Computed values

| formula | space group | system | theory | result | measured |
|---|---|---|---|---|---|
| SnH3CPO3 | P21/c | - | r²SCAN+rVV10 | net magnetization 0.0 μ_B/atom | - |
| CaMg3O4 | Pm-3m | - | r²SCAN+rVV10 | modulus of rigidity (G) 114 GPa; modulus of elasticity 272 GPa | - |
| Ca7CuZn24O32 | P1 | (001) surface | r2SCAN | specific surface energy 0.8 J/m2 | - |
| LaTa2N4 | Cmcm | - | r2SCAN | ΔHf -1.5 eV per atom | - |
| ScMnAl4 | I4/mmm | - | r2SCAN | calculated VBM–CBM gap 0.0 eV | - |
| La4Al6O15 | C2/c | - | an estimate of Ce³⁺'s light (PBEsol ΔSCF and a learned potential's force constants, scaled to measurement) | estimated Eem (Ce³⁺, 5d→4f) 3.51 eV | - |
| Zn4TeS3 | Pmm2 | - | HSE06+D3 | calculated VBM–CBM gap 2.0 eV | - |
| Cs2TeO4 | Pnma | (001) surface plane | HSE06, as a correction to r²SCAN+rVV10 | ionisation energy (IE) of the most stable crystal face calculated with HSE06 6.68 eV; HSE06 electron affinity 1.61 eV | - |
| monoclinic LaTaO4 | P21/c | V on Ta's site | r²SCAN, against HSE06's band edges | donor level below the CBM 3.72 eV; acceptor level position above Ev 2.90 eV; deepest defect level measured from the nearest band edge 2.13 eV | - |
| ZnGaPS | Cc | NM calculation | r²SCAN+rVV10 | atomic volume 20 Å³ per atom | - |
| Th3Tl5 | Cmcm | - | r2SCAN | average formation energy E_f for a vacancy set 0.96 eV | - |
| BaSn(BO3)2 | R-3 | - | r2SCAN | electron density-of-states effective mass 0.72 m_0; hole density-of-states effective mass 13.36 m_0; closest approach in energy of the next band to the lowest conduction band in the vicinity of the CBM 2.16 eV; smallest principal value of the conduction-band effective mass tensor 0.55 m_0; m*e along the heaviest axis 1.40 m_0; energy separation between the CBM and the opposite-spin conduction band edge 0.00 eV | - |
| Eu3InO | Pm-3m | (110) surface plane | r2SCAN | specific surface energy 0.8 J/m2 | - |
| AuZn5 | P-62m | - | r2SCAN | degree of elongation of the equilibrium particle shape 1; flatness of the equilibrium crystal shape 1; area fraction of the dominant facet family in the Wulff shape 54 %; ⟨γ⟩_Wulff 0.82 J/m2; formation energy at a particle size of 5 nm -0.020 eV per atom; degree of sphericity of the equilibrium crystal habit 0.90 | - |
| Sc2PdIn | P4/mmm | - | r2SCAN | modulus of rigidity (G) 35 GPa; modulus of elasticity 92 GPa | - |
| PNF2 | Cmc2_1 | - | r²SCAN+rVV10 | atomic volume 13 Å³ per atom | volume = 14.20 Å³/atom (diffraction) |
| Hg3Cd8TcTe12 | P1 | - | r²SCAN+rVV10 | net magnetization 0.0 μ_B/atom | - |
| ilmenite-type LiNbO3 | - | - | r2SCAN | D_calc 4.41 g cm⁻³; signed distance to the hull of all other phases (positive above) 31 meV per atom; E_coh 6.07 eV per atom | LiNbO3 (trigonal, R3c): density = 4.64 g/cm³ (X-ray density) |
| La3NiPt | P21/m | (100) surface, no spin | r2SCAN | specific surface energy 0.6 J/m2 | - |
| triclinic CuWO4 | P-1 | neutral O vacancy, O-rich | r2SCAN | energy of formation 3.1 eV | - |
| Al2SbP | R3m | - | r²SCAN+rVV10 | modulus of rigidity (G) 40 GPa; modulus of elasticity 100 GPa | - |
| Ca5Al5Sn | P-6m2 | - | r2SCAN | net magnetization 0.0 μ_B/atom | - |
| AuCd3 | P6_3cm | (10-10) surface plane | r²SCAN+rVV10 | specific surface energy 1.0 J/m2 | - |
| Mn5Pd10In4Sb | R-3m | - | r2SCAN | modulus of rigidity (G) 32 GPa; modulus of elasticity 88 GPa | - |
| Be2SnGeP4 | I-4 | - | r2SCAN | calculated direct gap Eg^dir 1.45 eV | - |
| Ba2Ni5Ge4 | C2/m | - | r²SCAN, for its lowest face | E_surf 0.52 J/m2; work function Φ 2.03 eV | - |
| SrB2S4 | P2_1/c | - | HSE06 | calculated direct gap Eg^dir 3.82 eV; calculated band gap with SOC 3.82 eV | - |
| WMo3 | Fm-3m | interstitial O | r2SCAN | Eb of one added O atom 0.13 eV; V(host + one O atom) − V(host) 9.0 Å³; Δμ_tot of the cell upon incorporation of a single O atom 0.00 μB | - |
| Mo12NiSi3 | Pmmm | - | r2SCAN | compression modulus 265 GPa | - |
| Li2ZnSiS4 | Pmn2_1 | - | r2SCAN | ΔHf -1.2 eV per atom | - |
| Sc3P2S | Immm | - | r2SCAN | compression modulus 104 GPa | - |
| Zr2CN | R-3m | (10-14) surface plane | r2SCAN | work function Φ 2.8 eV | - |